At the DFT-PBE level, orthorhombic Sn3SiO8 (Cmmm, orthorhombic) ([001] axis strained uniaxially by +3%) shows a unit-cell parameter a of 6.525 angstrom, a unit-cell parameter b of 6.570 angstrom, a lattice parameter c of 6.416 angstrom, a theoretical density of 6.185 g/cm^3, a mean nearest-neighbor separation of 1.932 angstrom and a shortest O–X distance (X in the first shell) of 1.835 angstrom.
According to DFT-PBEsol, rhombohedral TiTaC2 (R-3m, rhombohedral) has a unit-cell parameter a of 3.097 angstrom, a lattice parameter c of 15.12 angstrom, a theoretical density of 10.03 g/cm^3, a mean nearest-neighbor separation of 2.181 angstrom, a shortest Ti–X distance (X in the first shell) of 2.174 angstrom and a d_max from Ti to its first coordination shell of 2.174 angstrom.
According to DFT-PBEsol, orthorhombic Ti2NbN3 (Immm, orthorhombic) has a unit-cell parameter a of 3.011 angstrom, a unit-cell parameter b of 4.270 angstrom, a lattice parameter c of 9.071 angstrom, a theoretical density of 6.568 g/cm^3 and a mean nearest-neighbor separation of 2.107 angstrom.
According to DFT (r2SCAN), orthorhombic SnSi11 (C222, orthorhombic) (pressurized to 3 GPa) has a unit-cell parameter a of 2.677 angstrom, a unit-cell parameter b of 6.817 angstrom, a theoretical density of 3.733 g/cm^3, a mean nearest-neighbor separation of 2.477 angstrom, a d_max from Sn to its first coordination shell of 2.798 angstrom and a volumetric strain of -2.772 %.
At the DFT-PBE level, Tm6Fe6P17 (I-43m) shows a unit-cell parameter a of 9.909 angstrom.
According to DFT-PBEsol, tetragonal SnGeSi2O8 (I-4m2, tetragonal) has a unit-cell parameter a of 6.277 angstrom, a lattice parameter c of 6.098 angstrom, a theoretical density of 5.191 g/cm^3 and a mean nearest-neighbor separation of 1.697 angstrom.
According to DFT (r2SCAN), GeSi7C8 (R3m) (+0.8% biaxial strain in the (0001) plane) has a unit-cell parameter a of 3.122 angstrom, a lattice parameter c of 60.73 angstrom, a theoretical density of 3.550 g/cm^3, a mean nearest-neighbor separation of 1.893 angstrom, a shortest Si–X distance (X in the first shell) of 1.883 angstrom and a d_max from Si to its first coordination shell of 1.908 angstrom.
According to DFT-PBE, hexagonal Ho2FeSi3 (P63/mmc, hexagonal) has a unit-cell parameter a of 8.040 angstrom and a lattice parameter c of 7.826 angstrom.
At the DFT-PBE level, VMnN (I41md) (remark: doubtful) shows a unit-cell parameter a of 3.977 angstrom, a lattice parameter c of 7.760 angstrom, a theoretical density of 6.489 g/cm^3, a mean nearest-neighbor separation of 1.929 angstrom, a shortest Mn–X distance (X in the first shell) of 1.953 angstrom and a d_max from Mn to its first coordination shell of 1.988 angstrom.
At the PBE+U level, olivine-type LiMnAsO4 shows a unit-cell parameter a of 10.90 angstrom, a unit-cell parameter b of 6.235 angstrom and a lattice parameter c of 4.993 angstrom.
At the DFT-PBE level, Ag2TaNbO6 (R3) (-2% biaxial strain in the (0001) plane) shows a unit-cell parameter a of 5.458 angstrom, a lattice parameter c of 14.26 angstrom, a theoretical density of 7.929 g/cm^3, a mean nearest-neighbor separation of 2.021 angstrom, a shortest Nb–X distance (X in the first shell) of 1.930 angstrom and a d_max from Nb to its first coordination shell of 2.086 angstrom.
At the PBE+D3(BJ) level, monoclinic HfVSe4 (P2/m, monoclinic) ((100)-plane biaxial strain: -1.5%) shows a unit-cell parameter a of 5.983 angstrom, a unit-cell parameter b of 3.480 angstrom, a lattice parameter c of 6.048 angstrom, a theoretical density of 7.192 g/cm^3, a mean nearest-neighbor separation of 2.540 angstrom and a shortest Hf–X distance (X in the first shell) of 2.621 angstrom.
According to DFT-PBE, tetragonal Ba2ScTaO6 (P4/mmm, tetragonal) ((110)-plane biaxial strain: +1%) has a unit-cell parameter a of 4.148 angstrom, a lattice parameter c of 8.507 angstrom, a theoretical density of 6.769 g/cm^3, a mean nearest-neighbor separation of 2.198 angstrom, a shortest O–X distance (X in the first shell) of 1.972 angstrom and a d_max from O to its first coordination shell of 2.074 angstrom.
According to DFT-PBE, NiAs-type MnSe ((0001)-plane biaxial strain: +1%) has a unit-cell parameter a of 3.822 angstrom, a lattice parameter c of 6.113 angstrom, a theoretical density of 5.751 g/cm^3, a mean nearest-neighbor separation of 2.684 angstrom, a shortest Se–X distance (X in the first shell) of 2.684 angstrom and a d_max from Se to its first coordination shell of 2.684 angstrom. Experiment gives unstrained MnSe (NiAs type, P63/mmc) a = 3.87, c = 6.3 Å (powder, 4.2 K, neutron diffraction). Experiment gives unstrained MnSe (α, NaCl type, Fm-3m) a density of 5.456 g/cm³ (X-ray lattice constant).
At the DFT-PBE level, hexagonal Ta2NbN3 (P-6, hexagonal) shows a unit-cell parameter a of 5.235 angstrom, a lattice parameter c of 2.922 angstrom, a theoretical density of 11.90 g/cm^3 and a mean nearest-neighbor separation of 2.090 angstrom.
At the DFT (r2SCAN) level, monoclinic SnGeSi4 (Cm, monoclinic) ([100] axis strained uniaxially by +0.8%) shows a unit-cell parameter a of 11.22 angstrom, a unit-cell parameter b of 3.978 angstrom, a lattice parameter c of 13.23 angstrom, a theoretical density of 3.415 g/cm^3, a mean nearest-neighbor separation of 2.401 angstrom and a shortest Si–X distance (X in the first shell) of 2.327 angstrom.
According to DFT-PBEsol, YVO3 (Imma) (+1% uniaxial strain along [010]) has a unit-cell parameter a of 5.352 angstrom, a unit-cell parameter b of 7.759 angstrom, a lattice parameter c of 5.342 angstrom, a theoretical density of 5.624 g/cm^3, a mean nearest-neighbor separation of 2.020 angstrom and a shortest O–X distance (X in the first shell) of 1.957 angstrom.
According to DFT-PBEsol, orthorhombic ZrTi3V2N6 (Pmm2, orthorhombic) has a unit-cell parameter a of 2.991 angstrom, a unit-cell parameter b of 4.245 angstrom, a lattice parameter c of 8.967 angstrom, a theoretical density of 6.137 g/cm^3, a mean nearest-neighbor separation of 2.078 angstrom and a shortest N–X distance (X in the first shell) of 2.028 angstrom.
At the DFT (r2SCAN) level, Ni3GeSi2 (Pm) (-2% uniaxial strain along [001]) shows a unit-cell parameter a of 5.644 angstrom, a unit-cell parameter b of 3.238 angstrom, a lattice parameter c of 7.829 angstrom, a theoretical density of 7.088 g/cm^3, a mean nearest-neighbor separation of 2.329 angstrom and a shortest Ni–X distance (X in the first shell) of 2.291 angstrom.
At the DFT-PBE level, cubic AlAg3 (Pm-3m, cubic) shows a unit-cell parameter a of 4.093 angstrom, a theoretical density of 8.492 g/cm^3 and a mean nearest-neighbor separation of 2.894 angstrom. Measurements on AlAg3 (Mn type (cP20), P4332) find a density of 8.7 g/cm³.
At the DFT-PBE level, tetragonal LaOCl shows a unit-cell parameter a of 4.129 angstrom, a lattice parameter c of 6.985 angstrom, a theoretical density of 5.307 g/cm^3, a mean nearest-neighbor separation of 2.661 angstrom, a shortest O–X distance (X in the first shell) of 2.394 angstrom and a d_max from O to its first coordination shell of 2.394 angstrom. When it is measured, a = 4.12, c = 6.882 Å (298 K, X-ray powder diffraction) and the density is 5.41 g/cm³.
According to DFT-PBEsol, tetragonal In2Ga3Sb5 (I-4m2, tetragonal) has a unit-cell parameter a of 4.434 angstrom, a lattice parameter c of 31.34 angstrom, a theoretical density of 5.647 g/cm^3, a mean nearest-neighbor separation of 2.702 angstrom, a shortest Sb–X distance (X in the first shell) of 2.664 angstrom and a d_max from Sb to its first coordination shell of 2.793 angstrom.
According to DFT (r2SCAN), Zr2Al (I4/mcm) (+0.5% biaxial strain in the (001) plane) has a unit-cell parameter a of 6.852 angstrom, a lattice parameter c of 5.394 angstrom, a theoretical density of 5.492 g/cm^3, a mean nearest-neighbor separation of 2.854 angstrom, a shortest Zr–X distance (X in the first shell) of 2.932 angstrom and a d_max from Zr to its first coordination shell of 2.938 angstrom. Experiment gives unstrained Zr2Al (I4/mcm) a = 6.854, c = 5.501 Å (powder, X-ray diffraction). Experiment gives unstrained Zr2Al (phase not stated) a density of 5.654 g/cm³ (X-ray density).
At the DFT-PBEsol level, rhombohedral TaCr3Si4 (R3, rhombohedral) ([0001] axis strained uniaxially by +3%) shows a unit-cell parameter a of 6.514 angstrom, a lattice parameter c of 8.487 angstrom, a theoretical density of 7.176 g/cm^3, a mean nearest-neighbor separation of 2.345 angstrom, a shortest Si–X distance (X in the first shell) of 2.297 angstrom and a d_max from Si to its first coordination shell of 3.065 angstrom.
At the DFT (LDA) level, GeSc2Te4 (I-4m2) (at 4 GPa) shows a unit-cell parameter a of 5.661 angstrom, a lattice parameter c of 11.19 angstrom, a theoretical density of 6.230 g/cm^3, a mean nearest-neighbor separation of 2.807 angstrom and a mean distance d_avg of the 6 nearest atoms from the Sc site of 2.829 angstrom.
At the PBE+D3(BJ) level, hexagonal WS2 (P63/mmc, hexagonal) ((0001)-plane biaxial strain: -1%) shows a unit-cell parameter a of 3.122 angstrom, a lattice parameter c of 12.17 angstrom, a theoretical density of 8.015 g/cm^3, a mean nearest-neighbor separation of 2.401 angstrom, a shortest W–X distance (X in the first shell) of 2.401 angstrom and a d_max from W to its first coordination shell of 2.401 angstrom. Experiment gives unstrained WS2 (tungstenite, P63/mmc) a = 3.154, c = 12.362 Å. Experiment gives unstrained WS2 (tungstenite, hexagonal, P63/mmc) a density of 7.5 g/cm³ (283 K).
At the DFT-PBE level, tetragonal Co4GeP8 (I41/a, tetragonal) shows a unit-cell parameter a of 11.00 angstrom and a lattice parameter c of 6.266 angstrom.
At the DFT-PBEsol level, orthorhombic Co2FeAl (Cmmm, orthorhombic) shows a unit-cell parameter a of 5.737 angstrom, a unit-cell parameter b of 11.15 angstrom, a lattice parameter c of 2.785 angstrom, a theoretical density of 7.483 g/cm^3 and a mean nearest-neighbor separation of 2.437 angstrom.
According to DFT (LDA), monoclinic Si2CO6 (C2, monoclinic) (pressurized to 2 GPa) has a unit-cell parameter a of 7.410 angstrom, a unit-cell parameter b of 4.761 angstrom, a lattice parameter c of 5.013 angstrom, a theoretical density of 3.083 g/cm^3, a mean nearest-neighbor separation of 1.477 angstrom and a shortest C–X distance (X in the first shell) of 1.375 angstrom.
According to PBE+U, hexagonal Na3Eu3GeAs4 (P63mc, hexagonal) has a unit-cell parameter a of 9.706 angstrom and a lattice parameter c of 7.518 angstrom.
According to PBE+U, CsK2CrF6 (Fm-3m) has a unit-cell parameter a of 9.417 angstrom.
According to DFT (r2SCAN), triclinic Si3GeO8 (P1, triclinic) has a unit-cell parameter a of 4.949 angstrom, a unit-cell parameter b of 7.079 angstrom, a lattice parameter c of 7.194 angstrom, a theoretical density of 2.252 g/cm^3 and a mean nearest-neighbor separation of 1.625 angstrom.